Computed values

- AlGaCu2O4 (space group P-3m1, no. 164): revPBE formation enthalpy -1.52 eV per atom
- Ru3HgC (space group Pm-3m): PBE formation enthalpy 0.38 eV per atom
- ScB7N8 (space group Cmm2, no. 35): PBE+D3(BJ) formation enthalpy -0.96 eV per atom
- Pb2HfTiO6 (space group P4/mmm), started as Pmmm: PBE formation enthalpy -2.39 eV per atom
- Fe3LaSi2 (space group P6/mmm, no. 191), magnetic ordering: ferromagnetic: r2SCAN (remark: doubtful: it includes the strain energy of another functional's geometry) formation enthalpy -0.25 eV per atom
- TiP (titanium phosphide) (space group P6_3/mmc, no. 194): PBEsol formation enthalpy -1.14 eV per atom; vs measured: formation enthalpy = -1.47 eV/atom (hexagonal, 298 K)
- GeBi2SeTe3 (space group R3m, no. 160): PET-MAD-S 1.6 (machine-learned potential) (remark: doubtful: it includes the strain energy of another functional's geometry) formation enthalpy 0.01 eV per atom
- IrCo3 (space group P-6m2): MACE-MPA-0 (machine-learned potential) formation enthalpy 0.05 eV per atom
- HfCrCuSe4 (space group P2/m, no. 10): PET-OMat-S (machine-learned potential) formation enthalpy -0.75 eV per atom
- ZnO (space group P4/nmm): r2SCAN+rVV10 formation enthalpy -1.21 eV per atom; vs measured: ZnO (zincite, P63mc): formation enthalpy = -348.28 kJ/mol (298 K)
- ZrMo2Se6, nanosheet: PBE (remark: doubtful: it includes the strain energy of another functional's geometry) formation enthalpy -0.76 eV per atom
- TaHfCaSrO6 (space group I-4, no. 82): PW91 (remark: doubtful: it includes the strain energy of another functional's geometry) formation enthalpy -3.09 eV per atom
- V2Ti4MoN7 (space group R3m, no. 160): SevenNet-l3i5 (machine-learned potential) formation enthalpy -1.33 eV per atom
- Pb2ZrTiO6 (PZT 50/50) (space group P4mm, no. 99): revTPSS (remark: doubtful: it includes the strain energy of another functional's geometry) formation enthalpy -2.39 eV per atom
- B2 AlIr: PET-OMat-S (machine-learned potential) formation enthalpy -0.95 eV per atom; vs measured: formation enthalpy = -185.5 kJ/mol (powder, direct synthesis calorimetry)
- ordered Hf0.75Ti0.25N (space group Pm-3m, no. 221): PBE formation enthalpy -1.74 eV per atom
- Al2LuLaO6 (space group P4/mmm, no. 123): PBEsol (remark: doubtful: it includes the strain energy of another functional's geometry) formation enthalpy -3.25 eV per atom
- AuCsSe (space group Cmcm, no. 63): MACE-MPA-0 (machine-learned potential) formation enthalpy -0.80 eV per atom
- Ni2CoRu (space group F-43m, no. 216): AM05 formation enthalpy 0.27 eV per atom
- LiInO2 (lithium indium oxide) (space group Cmmm, no. 65): PBEsol formation enthalpy -1.72 eV per atom
- SnCd3Te4 (space group Imma, no. 74): r2SCAN formation enthalpy -0.37 eV per atom
- Al4PAsSb2 (space group P3m1, no. 156): PBE formation enthalpy -0.30 eV per atom
- Ga3As2Sb (space group Cm): SevenNet-0 (machine-learned potential) formation enthalpy -0.26 eV per atom
- Sn4Ge3C (space group P-43m, no. 215): LDA formation enthalpy 0.37 eV per atom
- BiSbTe2 (space group P3m1, no. 156): r2SCAN+rVV10 formation enthalpy -0.16 eV per atom
- ZnCr2O4 (space group I41/amd): PBE formation enthalpy -1.89 eV per atom; vs measured: ZnCr2O4 (Fd-3m): formation enthalpy = -1554 kJ/mol (298 K)
- In2Pd3Ag3Au2 (space group Pm, no. 6), Pm site ordering, fraction of unlike pairs = 67%: PET-OMAD-S (machine-learned potential) formation enthalpy -0.09 eV per atom
- SnRhHf (space group P-62m, no. 189): r2SCAN formation enthalpy -0.59 eV per atom
- Sc6Co7Tl16 (space group I4/mmm): PBE formation enthalpy 0.14 eV per atom
- TiAl3-type Ga3Ta: revTPSS (remark: doubtful: it includes the strain energy of another functional's geometry) formation enthalpy -0.27 eV per atom
- HfZrSn2O8 (space group P-4m2): MACE-MPA-0 (machine-learned potential) formation enthalpy -2.65 eV per atom
- ordered Cd0.5Zn0.5S (space group P3m1, no. 156): r2SCAN (remark: doubtful: it includes the strain energy of another functional's geometry) formation enthalpy -0.87 eV per atom